{"compound": "monoclinic Cl4InOOs", "space_group": "C2/m", "method": "rVV10", "volume [A^3/atom]": 22}
{"compound": "NbIr3", "space_group": "Pm-3m", "method": "r2SCAN-L", "volume [A^3/atom]": 15, "expt.": "volume = 14.75 Å³/atom (diffraction)"}
{"compound": "tetragonal AgIn5S4Se4", "space_group": "P-42m", "method": "r2SCAN+D3(BJ)-ATM", "volume [A^3/atom]": 27}
{"compound": "Ca4BiTe2Br", "space_group": "I4/mmm", "system": "at 0.5 GPa", "method": "GGA-PBEsol", "volume [A^3/atom]": 31}
{"compound": "tetragonal InLi3Mn4Sn4", "space_group": "I4mm", "method": "HSE12s", "volume [A^3/atom]": 23}
{"compound": "orthorhombic HfNSc2", "space_group": "Immm", "system": "-2.4% equibiaxial strain in (001)", "method": "PET-OMat-S (machine-learned potential)", "volume [A^3/atom]": 17}
{"compound": "rhombohedral Li7O6Ta", "space_group": "R3", "system": "-1.2% equibiaxial strain in (0001)", "method": "r2SCAN+rVV10+SOC", "volume [A^3/atom]": 9}
{"compound": "orthorhombic Ag3Sn", "system": "-0.75% uniaxial strain parallel to [010]", "method": "HSE", "volume [A^3/atom]": 19, "expt.": "unstrained Ag3Sn (Pmmn): volume = 18.49 Å³/atom (diffraction)"}
{"compound": "tetragonal Ru2Ti3Zn", "space_group": "P4/mmm", "method": "GGA-PBEsol", "volume [A^3/atom]": 14}
{"compound": "cubic AlNi2Ta", "space_group": "Fm-3m", "system": "-0.5% equibiaxial strain in (001)", "method": "HSE", "volume [A^3/atom]": 13}
{"compound": "trigonal AlH6LiRb2", "space_group": "P-3m1", "method": "GGA-PBEsol", "volume [A^3/atom]": 14}
{"compound": "Ir2CoNiCu2Al6", "space_group": "I4mm", "method": "SevenNet-l3i5 (machine-learned potential)", "volume [A^3/atom]": 13}